First-principles data

| Crystal | Space group | Case | Method | Remark | Result | observed |
|---|---|---|---|---|---|---|
| GeSi2P4 | #11 | - | PET-OMat-S (machine-learned potential) | - | V/N 22.6 A^3/atom | - |
| FeSeO4 (iron(II) selenate) | #63 | - | DFT (r2SCAN) | not the ground state; doubtful: it includes the strain energy of another functional's geometry | formation energy from the elements -0.89 eV/atom | - |
| MoSi2 (molybdenum disilicide) | #180 | using the CrSi2 cell parameters | SevenNet-l3i5 (machine-learned potential) | without LO-TO splitting | highest Γ-point phonon frequency 460 1/cm | unstrained MoSi2 (I4/mmm): highest zone-centre phonon 440 cm⁻¹ (Raman scattering) |
| LaTaO4 (lanthanum tantalate) | #115 | - | DFT-LDA | - | lowest optical phonon frequency at Γ (imaginary shown as negative) -198.2 1/cm; one-third of the trace of the high-frequency dielectric tensor 6.271; mean long-wavelength refractive index 2.504; birefringence (ne − no) -0.176 | LaTaO4 (monoclinic P21/c): electronic permittivity 4.63 (ceramic, 300 K, infrared reflectivity fit) |
| NaLaPI | #123 | - | DFT (PBEsol) | doubtful: the gap is so narrow that the bands may be inverted | mh* (harmonic average over directions) 0.202 m_0 | - |
| PbCl2 (lead(II) chloride) | - | 2D sheet, using the PbBr2 cell parameters | DFT-LDA | - | average electron effective mass 0.40 m_0 | - |
| TiVO4 | #119 | input structure: Imm2 | DFT (PBEsol) | - | average DOS within approximately ±0.4 eV of the Fermi level 0.441 states/eV per atom; degree of spin polarisation around EF 79.83 %; largest local magnetic moment (spin contribution) 0.673 Bohr magnetons | - |
| Na2PdC2 | #164 | biaxially strained by +2.4% in the (0001) plane | WC | doubtful | mh* (harmonic average over directions) 0.743 m_0 | - |